{"compound": "trigonal LuY2Ni3Sb3", "space_group": "P3m1", "method": "PET-OMat-S+D3(BJ) (machine-learned potential)", "incompressibility [GPa]": 106}
{"compound": "TiGeO4", "space_group": "Cmmm", "method": "GGA-PBEsol", "highest zone-center phonon frequency of the computed cell [cm^-1]": 798.6}
{"compound": "Li2TaNbO6", "space_group": "C2", "method": "GGA-PBEsol", "enthalpy of formation [eV per atom]": -2.68}
{"compound": "trigonal Ga4TeSe2S", "space_group": "P3m1", "system": "substitutional nitrogen on the sulfur site (N(S)), 1 of 4 replaced", "method": "PBE+D3(BJ)", "unit cell dimension a [Å]": 3.767, "lattice parameter c [Å]": 15.78, "average bond length at the dopant site (3 nearest neighbors) [Å]": 1.964, "lattice volume change on a per-atom basis [%]": -3.620}
{"compound": "monoclinic HfTiSe4", "space_group": "C2/m", "method": "r²SCAN+D3(BJ)", "mean atomic volume [Å3/atom]": 23.6}
{"compound": "(010)-oriented orthorhombic Co9Cu surface", "space_group": "Amm2", "system": "12.5 Å thick", "method": "DFT-LDA", "remark": "doubtful: it includes the strain energy of another functional's geometry", "surface energy γ [J m⁻²]": 3.85}
{"compound": "(100)-oriented RuB2-type osmium diboride surface", "system": "4.3 Å thick", "method": "r2SCAN meta-GGA", "work function Φ [eV]": 5.08}
{"compound": "(110)-oriented gallium(III) arsenide surface", "system": "12.1 Å thick", "observed": "ionisation energy = 5.47 eV ((110) face)", "method": "SCAN", "ionization potential [eV]": 5.13}
{"compound": "monoclinic Ba2MnO3", "space_group": "C2/c", "method": "r²SCAN+rVV10", "remark": "not the ground state", "highest spin moment of any atom [μ_B]": 3.815}
{"compound": "(11-20)-oriented trigonal copper indium oxide surface", "space_group": "P3m1", "system": "6.9 Å thick", "method": "r²SCAN+SOC", "density of states N(E) averaged over approximately E_F ± 0.2 eV [states/eV per atom]": 0.505}
{"compound": "monoclinic Cd8Se3Te5", "space_group": "Pm", "system": "substitutional indium on the cadmium site (In(Cd)) (site 6 of 8), x_In = 6.25%", "method": "DFT-LDA", "remark": "doubtful", "total magnetization of the cell [μ_B]": 0.291, "highest spin moment of any atom [μ_B]": 0.050}
{"compound": "(11-20)-oriented trigonal SnGe2SeTe2 surface", "space_group": "P3m1", "system": "6.3 Å thick", "method": "rSCAN", "ionization potential [eV]": 4.77}
{"compound": "monoclinic BiSb3Se3Te3", "space_group": "Cm", "system": "atomically thin sheet, N = 2 layers", "method": "PET-MAD-S 1.6+D3(BJ) (machine-learned potential)", "cleaving energy [J m⁻²]": 0.34}
{"compound": "(100)-oriented monoclinic Rh3Co2Al5 surface", "space_group": "C2/m", "system": "6.0 Å thick", "method": "SevenNet-0 (machine-learned potential)", "surface energy γ [J m⁻²]": 2.38}
{"compound": "tetragonal SnSiC2", "space_group": "P-4m2", "system": "neutral silicon monovacancy (V(Si)), supercell of 32 atoms", "method": "r2SCAN meta-GGA", "total magnetization of the cell [μ_B]": 4.003, "highest spin moment of any atom [μ_B]": 0.406}
{"compound": "alpha-cristobalite GeO2", "space_group": "P41212", "system": "(001) surface, 18.0 Å film", "method": "HSE06@PBE", "electron affinity χ [eV]": 5.29}
{"compound": "trigonal WSSe", "space_group": "P-3m1", "system": "atomically thin sheet, N = 5 layers", "method": "LDA+SOC", "remark": "doubtful", "electron affinity χ [eV]": 3.98}
{"compound": "orthorhombic Nb2MoN3", "space_group": "Cmcm", "method": "PET-MAD-S 1.6 (machine-learned potential)", "Voigt–Reuss–Hill shear modulus [GPa]": 161.7, "aggregate Young's modulus Y (VRH) [GPa]": 401.1, "VRH Poisson's ratio": 0.240, "speed of sound (longitudinal, polycrystalline) [km/s]": 7.442, "polycrystalline transverse sound velocity [km/s]": 4.352, "elastic-constant Debye temperature T_D [K]": 656.3}
{"compound": "monoclinic BiSb3Se4Te2", "space_group": "Pm", "method": "PBE+D3(BJ)", "remark": "doubtful: the gap is so narrow that the bands may be inverted", "effective mass of electrons [m₀]": 0.12}
{"compound": "aluminum", "system": "substitutional cadmium atom (Cd(Al)), x_Cd = 3.7%", "method": "DFT-LDA", "remark": "doubtful: the k-mesh, or the interpolation on it, may be too coarse", "density of states N(E) averaged over approximately E_F ± 0.4 eV [states/eV per atom]": 0.396}
{"compound": "orthorhombic MgB2Si2", "space_group": "Pnnm", "system": "substitutional nitrogen on the silicon site (N(Si)), x_N = 12.5%", "method": "LAK", "density of states N(E) averaged over approximately E_F ± 0.4 eV [states/eV per atom]": 0.206}
{"compound": "Co3Fe", "space_group": "Pm-3m", "method": "GGA-PBEsol", "unit cell dimension a [Å]": 3.483}
{"compound": "Ge4S4Te3Se", "system": "sheet", "method": "DFT-LDA", "remark": "doubtful", "work function Φ [eV]": 4.88}
{"compound": "Sc5InN6", "space_group": "Cmmm", "method": "vdW-DF-cx", "computed E_g (direct) [eV]": 0.496}